crystal & symmetry & case & functional & remark & result & observed \\
\hline
WGeSi & I4mm & - & PBE+rVV10L & - & E_form -0.14 eV per atom & - \\
half-Heusler LiInSi & - & - & PET-OMAD-S (machine-learned potential) & without LO-TO splitting & maximum zone-center phonon frequency (no LO-TO splitting) 286 cm^-1 & - \\
NaInO2 & R-3m & -1.5% uniaxial strain along [0001] & DFT-PBEsol & - & shear sound speed (polycrystalline) 3.271 km s⁻¹; elastic Debye temperature θ_D 468.7 K & - \\
RuIrSi2 & P4/mmm & - & PET-OMat-S (machine-learned potential) & - & lowest zone-centre optic mode frequency (negative when imaginary) 93.85 cm^-1 & - \\
half-Heusler lithium zinc nitride & - & - & DFT-PBEsol & - & E_form -0.35 eV per atom & formation enthalpy = -137 kJ/mol (powder, high-temperature oxide melt drop solution calorimetry) \\
rock-salt calcium monoselenide & Fm-3m & under uniaxial strain of +2% in the [001] direction & MACE-MPA-0+D3(BJ) (machine-learned potential) & - & atomic volume 25.9 Å^3/atom & - \\
elemental lead (Pb) & Fm-3m & - & DFT-PBEsol & - & DOS within ~0.2 eV of E_F 0.497 states/eV per atom; average electron speed at the Fermi level 14.13 10⁵ m/s; Voigt–Reuss–Hill shear modulus 12.38 GPa; Young's modulus (Voigt–Reuss–Hill average) 34.18 GPa; elastic tensor component C11 55.90 GPa; elastic tensor component C12 43.63 GPa & shear modulus = 5.59 GPa (293 K, typical value), Young's modulus = 15.8 GPa, C11 = 49.66 GPa (fcc, single crystal, 296 K), C12 = 40.3 GPa (single crystal, 298 K) \\
rutile tin(IV) oxide & P42/mnm & (001) in-plane biaxial strain of -2% & rigid-ion Morse (force field) & - & strain energy per atom 12.60 meV per atom; half-trace of the in-plane stress tensor (compression negative) -8.676 GPa & - \\
CuAu-I Ga0.5Al0.5As & - & (110) in-plane biaxial strain of +1.2% & RPBE & - & strain energy per atom 2.345 meV per atom; half-trace of the in-plane stress tensor (compression negative) 1.204 GPa & - \\
ScGa2AlN4 & P-4m2 & - & DFT-PBEsol & - & low-frequency dielectric constant 10.9 & - \\
TiSi2C3 & I-4m2 & (001) in-plane biaxial strain of +0.5% & DFT-PBEsol & - & atomic volume 11.2 Å^3/atom & - \\
LiBaAs & P63/mmc & - & PET-OMAD-S (machine-learned potential) & - & E_form -0.98 eV per atom & - \\
wurtzite BP & P63mc & +1.6% biaxial strain in the (11-20) plane & DFT (LDA) & - & m_e* 0.34 m_e & unstrained BP (zincblende, F-43m): electron mass = 0.67 m_e (300 K) \\
antifluorite distrontium silicide & - & - & HSE06@PBE & - & computed minimum direct energy gap 0.800 eV & - \\
HfZrCSi & P4/mmm & - & DFT-PBEsol & - & bulk modulus B 161 GPa & - \\
gallium(III) antimonide (GaSb) & - & (001) in-plane biaxial strain of +1% & DFT-PBEsol & - & Voigt–Reuss–Hill shear modulus 30.84 GPa; Young's modulus (Voigt–Reuss–Hill average) 76.47 GPa; strain energy per atom 1.119 meV per atom; half-trace of the in-plane stress tensor (compression negative) 0.813 GPa; Poisson's ratio (Voigt–Reuss–Hill average) 0.240; polycrystalline P-wave velocity 4.040 km s⁻¹ & unstrained GaSb (F-43m): shear modulus = 34 GPa (polycrystal, 298 K), Poisson's ratio = 0.248 (isotropic average of measured elastic constants), longitudinal speed of sound = 4.26 km/s (298 K); unstrained GaSb (zincblende, F-43m): Young's modulus = 88 GPa (isotropic polycrystal average) \\
ordered In0.5Al0.5P & P-4m2 & under uniaxial strain of -0.8% in the [110] direction & DFT-PBEsol & - & bulk modulus B 77 GPa & - \\
PdAgSn2 & P-3m1 & - & optB86b-vdW & - & atomic volume 21.5 Å^3/atom & - \\
In2GaAlAs4 & P-42m & - & r2SCAN+rVV10 & - & atomic volume 25.3 Å^3/atom & - \\
InAlN2 & R3m & -1.5% biaxial strain in the (0001) plane & DFT-PBEsol & - & lattice parameter a 3.251 Å; lattice parameter c 16.54 Å; ρ 5.588 g/cc; avg. NN distance r_NN 1.942 Å; shortest bond length from N to its first coordination sphere 1.859 Å; d_max from N to its first coordination shell 2.169 Å & - \\
cubic tripotassium antimonide & - & - & DFT-PBEsol & - & Poisson's ratio (Voigt–Reuss–Hill average) 0.280 & - \\
ordered Sc0.5Al0.5N & P3m1 & keeping the GaAlN2 lattice & DFT-PBEsol & - & m_e* 0.74 m_e & - \\
NaCl-type potassium iodide & - & - & DFT-PBE & - & computed E_gap 3.85 eV & band gap = 6.0 eV (rocksalt) \\
moly disilicide (MoSi2) & P6422 & keeping the CrSi2 lattice & DFT-PBEsol & - & DOS within ~0.2 eV of E_F 0.023 states/eV per atom & - \\
NaCl-type tin antimonide & - & - & DFT (r2SCAN) & - & bulk resistivity at room temperature 10.8 μΩ·cm & SnSb (phase not stated): resistivity = 28.4 μΩ cm (298 K) \\
In2AlNAs2 & I-4m2 & - & DFT-PBEsol & - & Voigt–Reuss–Hill shear modulus 33.67 GPa; Young's modulus (Voigt–Reuss–Hill average) 88.46 GPa; elastic tensor component C11 134.2 GPa; elastic tensor component C12 43.01 GPa; elastic tensor component C13 63.61 GPa; elastic tensor component C33 103.4 GPa & - \\
Heusler TiNi2Ga & Fm-3m & - & PET-OMAD-S (machine-learned potential) & without LO-TO splitting & maximum zone-center phonon frequency (no LO-TO splitting) 250 cm^-1 & - \\
titanium monosilicide (TiSi) & Fm-3m & - & DFT (r2SCAN) & doubtful & bulk resistivity at room temperature 46.9 μΩ·cm & TiSi (orthorhombic, Pnma): resistivity = 63 μΩ cm \\
HfTiGe & R3m & - & DFT-PBEsol & - & E_form -0.20 eV per atom & - \\
rock-salt rubidium fluoride & Fm-3m & - & PBEsol+D3 & - & atomic volume 21.5 Å^3/atom & volume = 22.43 Å³/atom (diffraction) \\
columbium carbide (NbC) & P-6m2 & keeping the WC lattice & DFT-PBEsol & - & resistivity–mean free path product in the basal plane 6.462 10⁻¹⁶ Ω m²; ρλ along the c-axis 6.749 10⁻¹⁶ Ω m² & - \\
rock-salt strontium monosulfide & Fm-3m & under uniaxial strain of +1.2% in the [111] direction & GW (G0W0@PBE) & - & computed E_gap 3.88 eV & unstrained SrS (Fm-3m): band gap = 4.1 eV \\